DFT results

At the DD-RSH-CAM level, the V_O⁰ defect (site 8 of 10) in Ta3NbO10 [P1] (supercell of 28 atoms) shows a calculated widest DOS gap near the Fermi level EF of 3.006 eV and a calculated occupied-unoccupied gap of 1.648 eV. According to DFT-HSE06, the O_i⁰ defect in indium monophosphide (supercell of 32 atoms) has a calculated widest DOS gap near the Fermi level EF of 1.373 eV and a calculated occupied-unoccupied gap of 1.373 eV. Measurements on undoped InP (F-43m) find a band gap of 1.34 eV (298 K). At the DFT-HSE06 level, Mn substituting for Co (site 1 of 2) in Ca3Co2O6 [R-3c] (1 in 8) shows a calculated widest DOS gap near the Fermi level EF of 2.227 eV, a calculated occupied-unoccupied gap of 2.227 eV, a total magnetization of the cell of 14 μB and a maximum site-projected spin moment of 3.092 μB. In the lab, Ca3Co2O6 (R-3c) shows a band gap of 1.55 eV (film, 100 nm, optical absorption). According to DD-r2SCANH, the Lu_La defect in NaLaC2O6 [Pmc2_1] (1-in-4 replacement) has a calculated widest DOS gap near the Fermi level EF of 8.695 eV and a calculated occupied-unoccupied gap of 8.695 eV. According to evGW0@r2SCAN, silver(I) tricyanomethanide [Ima2] has a calculated widest DOS gap near the Fermi level EF of 6.144 eV and a calculated occupied-unoccupied gap of 6.144 eV. At the r2SCAN0 level, KH4MnO2Cl3 [P-1] shows a calculated widest DOS gap near the Fermi level EF of 6.201 eV, a calculated occupied-unoccupied gap of 6.201 eV and a maximum site-projected spin moment of 4.620 μB. At the DFT-HSE06 level, the Co_Zn defect in chalcopyrite-type zinc silicon diphosphide (1-in-8 replacement) shows a calculated widest DOS gap near the Fermi level EF of 1.649 eV, a calculated occupied-unoccupied gap of 1.649 eV, a total magnetization of the cell of 3 μB and a maximum site-projected spin moment of 2.375 μB. Measurements on undoped ZnSiP2 (chalcopyrite, I-42d) find a band gap of 2.15 eV (single crystal, 77 K, pseudodirect, lowest of three valence bands, polarized optical absorption). According to DFT-HSE06, LiNbO3-type ZnSnO3 [R3c] has a calculated widest DOS gap near the Fermi level EF of 3.087 eV and a calculated occupied-unoccupied gap of 3.087 eV. In the lab, it shows a band gap of 3.4 eV. At the DFT-HSE06 level, the Cl_S defect (site 2 of 3) in Pb2SSe [Pm] (1-in-6 replacement) shows a calculated widest DOS gap near the Fermi level EF of 0.675 eV and a calculated occupied-unoccupied gap of 0.000 eV. As measured, undoped PbS0.5Se0.5 (alloy, Fm-3m) has a band gap of 0.33 eV (300 K). According to DFT-HSE06, the P_Te defect (site 1 of 3) in Cd2Hg2STe3 [Pmm2] (1-in-12 replacement) (remark: doubtful: a missing or small moment may come from starting with too little spin, or none) has a calculated widest DOS gap near the Fermi level EF of 0.557 eV and a calculated occupied-unoccupied gap of 0.000 eV. According to HISS, Ca7Mg2N6 [C2/m] has a calculated widest DOS gap near the Fermi level EF of 2.707 eV and a calculated occupied-unoccupied gap of 2.707 eV. According to MS1, H substituting for O in Si2N2O [Cmc21] (1 in 12) has a calculated widest DOS gap near the Fermi level EF of 3.057 eV and a calculated occupied-unoccupied gap of 1.412 eV.